Calculated properties

Formula	Symmetry	Case	Theory	Remark	Result	measured
monoclinic AuCsF6Rb	Cm	(010) biaxial strain, ε∥ = +3%, ε⊥ = 0	HSE06	-	calculated electronic band gap 0.0 eV	-
trigonal C4MoSnW2	P3m1	-	HSE06	-	density of states within about 0.2 eV of the Fermi energy 0.245 states/eV per atom	-
WO2Cl2	Pmc21	-2% biaxial strain in the (100) plane	M08-SO	-	calculated smallest direct gap 5.585 eV	unstrained WO2Cl2 (Cc): band gap = 2.8 eV (UV-vis diffuse reflectance)
cubic Ir7Nb	Fm-3m	-	PBEsol	-	formation enthalpy -0.3 eV/atom	-
tetragonal CaIrSn3	I4mm	-	HSE06	doubtful: it includes the strain energy of another functional's geometry	formation enthalpy -0.4 eV/atom	-
hexagonal In2PdPtTi2	P-6m2	-	BEEF-vdW	-	calculated electronic band gap 0.0 eV	-
cubic MgNY3	Pm-3m	biaxially strained by +1.5% in the (001) plane	SCAN	doubtful: the average over energy may be far from the value at the Fermi level itself, and can even change the other way	density of states within about 0.2 eV of the Fermi energy 0.922 states/eV per atom	-
Mg2CdSe2Te	Cmc21	-3% uniaxial strain along [100], other dimensions held	PBEsol	-	energy relative to the unstrained structure 5.320 meV atom⁻¹; applied uniaxial stress (σ > 0 for tension) -2.005 GPa	-
K4SeS5	Cm	-	PBEsol	-	hole effective mass mh* harmonically averaged over directions 1.762 m₀; modulus of rigidity (Hill average) 11.73 GPa; VRH Young's modulus 29.27 GPa; Poisson's ratio (Voigt–Reuss–Hill average) 0.247; polycrystalline longitudinal sound velocity 3.745 km s⁻¹	-
Ti2AgAl3	Cmmm	-	TM	-	formation enthalpy -0.3 eV/atom	-
monoclinic Al2As3In2Sb	Cm	-	PET-OMat-S+D3(BJ) (machine-learned potential)	without LO-TO splitting	ω_max(Γ) 352 1/cm	-
Ba2CdIn	Fm-3m	on the lattice of Ba2ZnIn	PBEsol	-	density of states within about 0.2 eV of the Fermi energy 0.693 states/eV per atom; average Fermi velocity 5.179 10⁵ m/s	-
Ti2TaN3	Immm	-	PET-OMat-S (machine-learned potential)	-	formation enthalpy -1.5 eV/atom	-
CsRbTl2Hg2S4	P2	-	PBEsol	doubtful	hole effective mass mh* harmonically averaged over directions 0.795 m₀	-
tetragonal AlBaPdSi2	I4mm	-	LAK	-	density of states within about 0.2 eV of the Fermi energy 0.342 states/eV per atom	-
trigonal In3Pd2	P-3m1	(0001) biaxial strain, ε∥ = -2.4%, ε⊥ = 0	TM	doubtful: the k-mesh, or the interpolation on it, may be too coarse	energy relative to the unstrained structure 20.18 meV atom⁻¹; average in-plane normal stress (+ tensile, − compressive) -7.239 GPa	-